DFT results

compound	space group	system	functional	remark	result	expt.
monoclinic In2MnZr2S6	#12	neutral copper in an interstitial position, 33-atom cell	HSEsol	not the ground state	calculated widest gap near the Fermi level 0.809 eV; calculated gap between filled and empty levels 0.000 eV; net spin moment of the cell 14 μB; largest spin moment on one atom 4.500 μB	-
hexagonal NaLa2C3O9F	#187	substitutional germanium impurity at the carbon site (site 1 of 2), 1 in 9	HSE06	-	calculated widest gap near the Fermi level 5.630 eV; calculated gap between filled and empty levels 5.630 eV	-
wolframite-type GaTaO4	#13	-	PBEsol0	-	calculated widest gap near the Fermi level 5.859 eV; calculated gap between filled and empty levels 5.859 eV	band gap 4.61 eV (powder, diffuse reflectance)
orthorhombic Ca2SnO4	#74	substitutional gallium impurity at the tin site, 1 in 4	r2SCAN	doubtful: the moment doesn't fit the electron count, so bands are partly filled on this k-mesh	calculated widest gap near the Fermi level 2.742 eV; calculated gap between filled and empty levels 0.000 eV	undoped Ca2SnO4 (Pbam): band gap 5.05 eV
wolframite-type MgMoO4	#13	-	RS-DDH	-	calculated widest gap near the Fermi level 4.684 eV; calculated gap between filled and empty levels 4.684 eV	MgMoO4 (C2/m): optical gap 4.97 eV (the energy at which the edge's Urbach tails converge, from 100 to 500 K, by optical absorption, on a single crystal)
trigonal Ba3Ti2MnO9	#164	-	r2SCAN0	-	calculated widest gap near the Fermi level 3.685 eV; calculated gap between filled and empty levels 3.685 eV; largest spin moment on one atom 2.851 μB	-
wurtz-stannite MgCu2SiS4	-	substitutional rhenium impurity at the copper site, 1 in 8	r2SCANh	-	calculated widest gap near the Fermi level 1.121 eV; calculated gap between filled and empty levels 1.121 eV; net spin moment of the cell 2 μB	undoped MgCu2SiS4 (Pmn21): band gap 3.2 eV (powder, UV/Vis/NIR diffuse reflectance)
rhombohedral KTlO2	#166	substitutional gallium impurity at the thallium site, 1 in 13	LDA	-	calculated widest gap near the Fermi level 0.909 eV; calculated gap between filled and empty levels 0.909 eV	-
rhombohedral RaSrBr4	#166	neutral interstitial radium, 24-atom cell	HSE06	-	calculated widest gap near the Fermi level 4.695 eV; calculated gap between filled and empty levels 0.095 eV; net spin moment of the cell 2 μB; largest spin moment on one atom 0.292 μB	-
monoclinic CoS2Cl2	#12	-	DD-RSH-CAM	-	calculated widest gap near the Fermi level 2.023 eV; calculated gap between filled and empty levels 2.023 eV	-
monoclinic In4TeS3	#6	substitutional germanium impurity at the indium site (site 3 of 4), 12.5% Ge	HSE06	-	calculated widest gap near the Fermi level 0.310 eV; calculated gap between filled and empty levels 0.000 eV	-
orthorhombic Sr3SiO	#62	-	r2SCAN	-	calculated widest gap near the Fermi level 0.576 eV; calculated gap between filled and empty levels 0.576 eV	optical gap 0.84 eV (from a Tauc plot for a direct gap, at room temperature, by diffuse reflectance, on a pressed powder)
tetragonal Ga2SiTe	#122	-	r2SCAN	-	calculated widest gap near the Fermi level 1.109 eV; calculated gap between filled and empty levels 1.109 eV	-
CdHg4Zn3Te8	Cmm2	Cu substituting for Zn (site 2 of 2), 1 in 6	HSE06	-	calculated widest gap near the Fermi level 0.769 eV; calculated gap between filled and empty levels 0.000 eV	-
monoclinic NaFeSe2O8	#12	substitutional chlorine impurity at the oxygen site (site 3 of 3), 1 in 24	DSH	doubtful	calculated widest gap near the Fermi level 2.734 eV	-
tetragonal LaGe2NbO8	#82	-	HSE12	-	calculated widest gap near the Fermi level 4.609 eV; calculated gap between filled and empty levels 4.609 eV	-